First-principles data

Q: What does revPBE give for the sodium titanium oxide NaTi2O3 in P-3m1?
A: The theoretical band gap is 0.00 eV.

Task: estimate the B3LYP result for CdZn3S2Te2 in P3m1.
Answer: theoretical band gap 0.84 eV

Task: estimate the PBE+D3(BJ) result for a sheet of InGaSeTe (two layers, turned 180°, Se over a hollow).
Answer: theoretical band gap 1.00 eV

Q: What does DFT-LDA give for the silver copper indium selenide AgCuIn2Se4 in I-4?
A: The theoretical band gap is 0.00 eV.
In experiments on AgCuIn2Se4 (alloy, I-42d), the band gap is 1.14 eV (film, optical absorption).

Q: What does SCAN give for InBN2 in P3m1?
A: The theoretical band gap is 1.04 eV.

Task: estimate the optB86b-vdW result for C1b MnCoSb.
Answer: theoretical band gap 0.00 eV

Q: What does r2SCAN meta-GGA give for SrCa intermetallic in Pmmm (3 + 3 superlattice)?
A: The theoretical band gap is 0.00 eV.

Task: estimate the PBE+D3(BJ) result for a sheet of Pt3Se4Te2.
Answer: theoretical band gap 0.00 eV

Q: What does PW91 give for silicon (Si)?
A: The theoretical band gap is 0.72 eV.
Experimentally, it has a band gap of 1.12 eV (diamond cubic, 300 K, absorptance spectroscopy with Tauc analysis).

Q: What does GGA-PBE give for SrCaNCl in R3m?
A: The theoretical band gap is 2.15 eV.

Task: estimate the HSE06+D3(BJ) result for a sheet of Bi2S3 (two layers, parallel, S over S).
Answer: theoretical band gap 1.56 eV

Task: estimate the PBE+D3(BJ) result for a two-dimensional structure of zirconium disulfide (ZrS2) (two layers, parallel, S over a deeper S).
Answer: theoretical band gap 1.00 eV

Task: estimate the rVV10 result for a two-dimensional structure of WSeTe (two layers, turned 180°, Se over Te).
Answer: theoretical band gap 0.74 eV

Task: estimate the rSCAN result for Nb2Mo3W3 intermetallic in R-3m (1 + 1 superlattice).
Answer: theoretical band gap 0.00 eV

Q: What does PBE0@PBE give for rock-salt MgS in Fm-3m?
A: The theoretical band gap is 4.53 eV.

Q: What does DFT-LDA give for the scandium aluminum nitride Sc2AlN3 in Immm?
A: The theoretical band gap is 0.38 eV.